According to MACE-MPA-0 (machine-learned potential), Li2LaNdO4 in No. 119 (remark: without LO-TO splitting) has a highest Γ-point phonon frequency of 443 cm-1.

At the DFT (PBEsol) level, Ba2ScTaO6 in No. 25 (-2% equibiaxial strain in (010)) (remark: without LO-TO splitting) shows a highest Γ-point phonon frequency of 723 cm-1.

According to PET-MAD-S 1.6 (machine-learned potential), NaAuAs in No. 194 (remark: without LO-TO splitting) has a highest Γ-point phonon frequency of 203 cm-1.

According to CHGNet 0.3.0 (machine-learned potential), cubic SrTiO3 (sheared by +1.5% between the [110] and [001] axes) (remark: without LO-TO splitting) has a highest Γ-point phonon frequency of 482 cm-1. Experimentally, unstrained SrTiO3 (cubic perovskite, Pm-3m) has a highest zone-centre phonon of 546 cm⁻¹ (earlier experimental reports).

According to PBE+D3(BJ), zincblende CdTe in No. 216 (+0.5% strain applied along the [111] axis) (remark: without LO-TO splitting) has a highest Γ-point phonon frequency of 144 cm-1. Measurements on unstrained CdTe (F-43m) find a highest zone-centre phonon of 141 cm⁻¹ (Raman scattering).

According to PET-OMat-S (machine-learned potential), RuRhCo2 in No. 156 (remark: without LO-TO splitting) has a highest Γ-point phonon frequency of 272 cm-1.

According to PET-MAD-S 1.6+D3(BJ) (machine-learned potential), LiBiNF in No. 160 (remark: without LO-TO splitting) has a highest Γ-point phonon frequency of 525 cm-1.

According to DFT (PBE), NiCuAl2 in No. 123 (+2% equibiaxial strain in (001)) (remark: without LO-TO splitting) has a highest Γ-point phonon frequency of 358 cm-1.

According to PET-OMat-S (machine-learned potential), RuCo2Si6 in Immm (remark: without LO-TO splitting) has a highest Γ-point phonon frequency of 358 cm-1.

At the DFT (PBE) level, NbW in No. 65 (remark: without LO-TO splitting) shows a highest Γ-point phonon frequency of 226 cm-1.

According to WC, KCuO in F-43m (remark: without LO-TO splitting) has a highest Γ-point phonon frequency of 316 cm-1.

At the DFT (PBEsol) level, AsAlN2 in No. 156 (remark: without LO-TO splitting) shows a highest Γ-point phonon frequency of 846 cm-1.

At the DFT (PBEsol) level, PbGe2Si3N8 in No. 6 (remark: without LO-TO splitting) shows a highest Γ-point phonon frequency of 963 cm-1.

According to MACE-MPA-0 (machine-learned potential), Mg2HgSeTe2 in No. 119 (remark: without LO-TO splitting) has a highest Γ-point phonon frequency of 253 cm-1.

According to Stillinger-Weber (force field), CdZn3S3Se in Pm (remark: without LO-TO splitting) has a highest Γ-point phonon frequency of 452 cm-1.

According to PET-MAD-S 1.6 (machine-learned potential), YGaAl4N6 in Cm (remark: without LO-TO splitting) has a highest Γ-point phonon frequency of 842 cm-1.

According to SevenNet-0 (machine-learned potential), NbP in P-6m2 (remark: without LO-TO splitting) has a highest Γ-point phonon frequency of 262 cm-1. Experimentally, NbP (I41md) has a highest zone-centre phonon of 391 cm⁻¹ (single crystal, Raman at room temperature).

According to PET-MAD-S 1.6 (machine-learned potential), Zn2Cd2SeTe3 in R3m (remark: without LO-TO splitting) has a highest Γ-point phonon frequency of 214 cm-1.

According to r2SCAN+rVV10, O1-NiO2 in No. 164 (+1.5% equibiaxial strain in (0001)) (remark: without LO-TO splitting) has a highest Γ-point phonon frequency of 665 cm-1.

At the SevenNet-0 (machine-learned potential) level, W2Ta2Ge3Si5 in No. 6 (remark: without LO-TO splitting) shows a highest Γ-point phonon frequency of 299 cm-1.

According to SevenNet-0 (machine-learned potential), AgNaNiF4 in No. 107 (remark: without LO-TO splitting) has a highest Γ-point phonon frequency of 441 cm-1.

At the GFN1-xTB (tight binding) level, rutile TiO2 in No. 136 (under biaxial strain of +1.5% in the (001) plane, other dimensions fixed) (remark: without LO-TO splitting) shows a highest Γ-point phonon frequency of 633 cm-1. In experiments on unstrained TiO2 (rutile, P42/mnm), the highest zone-centre phonon is 826 cm⁻¹ (Raman).

According to MACE-MPA-0+D3(BJ) (machine-learned potential), AsSbSe2Te in No. 160 (remark: without LO-TO splitting) has a highest Γ-point phonon frequency of 217 cm-1.

At the MACE-MPA-0 (machine-learned potential) level, PtPdSi in P3m1 (remark: without LO-TO splitting) shows a highest Γ-point phonon frequency of 323 cm-1.

At the MACE-MPA-0 (machine-learned potential) level, Sr2TiMnTe6 in No. 164 (remark: without LO-TO splitting) shows a highest Γ-point phonon frequency of 209 cm-1.

At the SevenNet-l3i5 (machine-learned potential) level, KLaZr2O6 in No. 121 (remark: without LO-TO splitting) shows a highest Γ-point phonon frequency of 765 cm-1.

According to MACE-MPA-0 (machine-learned potential), InCo3BiS2 in R-3m (remark: without LO-TO splitting) has a highest Γ-point phonon frequency of 355 cm-1.

According to Tersoff (force field), Si3C in No. 115 (+2.4% equibiaxial strain in (001)) (remark: without LO-TO splitting) has a highest Γ-point phonon frequency of 828 cm-1.

At the DFT (PBEsol) level, BiSbO4 in Cmmm (at 8 GPa) (remark: without LO-TO splitting) shows a highest Γ-point phonon frequency of 738 cm-1. Experiment gives BiSbO4 (C2/c) at ambient pressure a highest zone-centre phonon of 783 cm⁻¹ (powder, Raman).

At the PET-OMAD-S (machine-learned potential) level, W3Nb in No. 221 (remark: without LO-TO splitting) shows a highest Γ-point phonon frequency of 238 cm-1.

According to PET-OMat-S (machine-learned potential), AlB2-type ZrB2 (+1.2% strain applied along the [11-20] axis) (remark: without LO-TO splitting) has a highest Γ-point phonon frequency of 740 cm-1.

At the PET-MAD-S 1.6 (machine-learned potential) level, PbHgS2 in R3m (remark: without LO-TO splitting) shows a highest Γ-point phonon frequency of 273 cm-1.